Calculated properties

In the lab, unstrained SrRuO3 (orthorhombic) shows a saturation moment per atom of 0.28 μB (low temperature). We ran r2SCAN on tetragonal monostrontium ruthenate (I4/mcm, no. 140) (+1.2% biaxial strain parallel to (100)) and found that its magnetic moment per atom is 0.41 μ_B/atom.
We ran BEEF-vdW on TaGeSe2 (P63/mmc) and found that its enthalpy of formation is -0.43 eV/atom.
We ran rSCAN on LiZrPtGa (F-43m, no. 216) (remark: doubtful) and found that its hole effective mass (harmonic mean over directions) is 0.727 m0.
When AgMnTe2 (R3m, no. 160) is calculated with PBEsol (remark: not the ground state), the mass density is 6.845 g/cm³, the mean nearest-neighbour distance is 2.711 Å, the a-axis lattice constant is 4.045 Å and the mean radius of the first coordination shell around the tellurium site is 2.764 Å.
We ran r2SCAN on CuBSSe (Cc, no. 9) (external pressure of 16 GPa) and found that its calculated minimum direct band gap is 1.368 eV.
We ran GAM on Ca3RuO6 (C2/m, no. 12) and found that its electronic DOS in a window of about ±0.2 eV centered on the Fermi energy is 0.406 states/eV per atom, its near-EF spin polarization is 99.97 % and its highest spin magnetic moment among all atomic sites is 1.439 μB.
When Cd6TiO8 (Fm-3m, no. 225) is calculated with TM, the volume is 13.6 Å3/atom.
When ordered Hf0.5Zr0.5WCN (C2/m, no. 12) (same cell size and shape as HfZrTi2C2N2) is calculated with HSE06, the calculated bandgap is 0.00 eV.
When W4C3 (R-3m, no. 166) is calculated with PBEsol, the enthalpy of formation is 0.11 eV/atom.
In experiments on BaCu3O4 (Cmmm), a = 5.54, b = 10.97, c = 3.94 Å (diffraction, on the paper's own axes). When BaCu3O4 (Cmmm, no. 65) is calculated with PBEsol, the a-axis lattice constant is 5.477 Å, the lattice parameter b is 10.96 Å, the unit-cell edge length c is 3.924 Å, the mass density is 5.526 g/cm³ and the mean nearest-neighbour distance is 2.023 Å.
When BSeS (P-1, no. 2) is calculated with rVV10, the hole effective mass (harmonic mean over directions) is 0.732 m0, the G_Hill is 10.00 GPa, the VRH Young's modulus is 25.15 GPa and the ν (Hill average) is 0.258.
We ran SCAN+rVV10 on ZrTa2SnSe8 (P2/m, no. 10) (uniaxial [010] strain of -1%) and found that its energy relative to the unstrained structure is 0.884 meV/atom and its axial stress under uniaxial loading (tensile positive) is -1.131 GPa.
Measurements on SnSe (Pnma) find a formation enthalpy of -91 kJ/mol (298 K, thermochemical tables). We ran TM on rock-salt SnSe (Fm-3m) and found that its enthalpy of formation is -0.46 eV/atom.
When Cr2AuSe4 (Fd-3m, no. 227) (magnetic configuration: parallel) is calculated with r2SCAN, the calculated bandgap is 0.00 eV.
When Pb2ZnWO6 (lead zinc tungstate) (Fm-3m, no. 225) is calculated with r2SCAN+rVV10 (remark: doubtful), the hole effective mass (harmonic mean over directions) is 0.727 m0.
Experiment gives Ba2MnO3 (Cc) a volume of 17.88 Å³/atom (diffraction). We ran PET-OMat-S (machine-learned potential) on Ba2MnO3 (P-3m1, no. 164) and found that its volume is 18.0 Å3/atom.